Simulation summary

r2SCAN+rVV10 predicts that monoclinic Cs2ZnGeS4 (C2, #5) has a ΔEf of -1.11 eV atom⁻¹. r2SCAN gives monoclinic CuCoS4 (P21/c, #14) (remark: the magnetic order is undecided) a net spin moment of 0.07 μB per atom. r2SCAN gives orthorhombic Li2MgF4 (Cmmm, #65) a calculated bandgap energy of 8.88 eV. r2SCAN predicts that triclinic BaSbO3 (P-1, #2) has an optical dielectric constant of 5.17, a lowest optical phonon frequency ω_opt(Γ) of 27 cm⁻¹, a highest zone-centre phonon wavenumber with the longitudinal-optical (LO) correction of 679 cm⁻¹ and an average frequency of the IR-active modes of 94 cm⁻¹. HSE06 gives monoclinic LaBeO(BO3) (P21/c, #14) a calculated bandgap energy of 6.71 eV. r2SCAN, for the best-conducting or the mean polarisation predicts that NbC (P63/mmc) has a lowest plasmon energy (best-conducting or mean polarization) of 2.27 eV. r2SCAN gives Ba2Nb2O7 (Cmc21) a mass density of 5.77 g/cm3, a formation energy ΔEcp relative to the most competing phases of 10 meV per atom and an E_coh of 6.52 eV atom⁻¹. r2SCAN gives Li5ReO6 (C2/m) an electron density-of-states effective mass of 2.90 m0, a smallest principal value of the conduction-band effective mass tensor of 1.78 m0, an electron effective mass in the heaviest direction of 2.40 m0, a vertical energy gap from the conduction band edge to the next band up of 0.41 eV, a valence-band DOS effective mass of 7.90 m0 and a minimum eigenvalue of the hole effective-mass tensor of 2.42 m0. r2SCAN predicts that TiVH3 (Cmmm) (no spin) has a calculated bandgap energy of 0.00 eV. When Cs2CeCl6 (P-3m1) is measured, the volume is 32.48 Å³/atom (diffraction). r2SCAN+rVV10 gives cubic Cs2CeCl6 (cesium hexachlorocerate(IV)) (Fm-3m, #225) a volume of 32.1 Å³/atom. HSE06 gives Li2CeBr6 (C2/m) a calculated bandgap energy of 2.23 eV. r2SCAN+rVV10 predicts that rhombohedral Zr2PTe2 (R-3m, #166) has an E_exf of 23.0 meV/Å².